Within r2SCAN+rVV10, tetragonal H9 La4 [I4/mmm] is found to have an average volume per atom of 13.7 Å³/atom.
monoclinic Mo2O6·H2O [Cc] was studied in r²SCAN, where its average volume per atom equals 12.4 Å³/atom.
SnCl2F2 [P2/c] was studied in rev-vdW-DF2, where its average volume per atom equals 22.8 Å³/atom.
tetragonal Ag1 Ba1 F5 [I-4m2] was studied in r2SCAN+rVV10, where its average volume per atom equals 18.8 Å³/atom.
orthorhombic calcium hexafluorozirconate (CaZrF6) [Cmme] was studied in r²SCAN, where its average volume per atom equals 12.8 Å³/atom.
orthorhombic Mg1 Nb2 O5 [Cmcm] was studied in GGA-PBEsol, where its average volume per atom equals 12.4 Å³/atom.
Within HSE, orthorhombic Nb1 P1 Se1 [Immm] is found to have an average volume per atom of 17.2 Å³/atom. As measured, it has a volume of 17.15 Å³/atom (diffraction).
tetragonal calcium nitride hydride (Ca2NH) [I41/amd] was studied in r2SCAN+D3, where its average volume per atom equals 15.4 Å³/atom. In the lab, Ca2NH (Fd-3m) shows a volume of 16.28 Å³/atom (293 K, diffraction).
Within r2SCAN+rVV10, hexagonal Br3 Rb1 Sc1 [P63/mmc] is found to have an average volume per atom of 30.5 Å³/atom.
hexagonal Mo3 Ra1 S3 [P63/m] was studied in r2SCAN+rVV10, where its average volume per atom equals 21.1 Å³/atom.
tetragonal Br2 F2 Hf1 [I4/mmm] was studied in r2SCAN+D4, where its average volume per atom equals 26.5 Å³/atom.
Within rev-vdW-DF2, SnCl3F [P63/m] is found to have an average volume per atom of 27.9 Å³/atom.
trigonal Ga1 H1 Si1 Sr1 [P3m1] was studied in HSE, where its average volume per atom equals 18.8 Å³/atom. When it is measured, the volume is 19.00 Å³/atom (diffraction).
tetragonal As1 Bi1 Hf2 Ir2 [P-4m2] was studied in r2SCAN+rVV10, where its average volume per atom equals 20.3 Å³/atom.
monoclinic Ge2 Te3 Tl2 [C2] was studied in r2SCAN+rVV10, where its average volume per atom equals 32.1 Å³/atom.
Within r2SCAN+rVV10, trigonal copper aluminum disulfide (CuAlS2) [P-3m1] is found to have an average volume per atom of 18.8 Å³/atom. When CuAlS2 (I-42d) is measured, the volume is 18.57 Å³/atom (diffraction).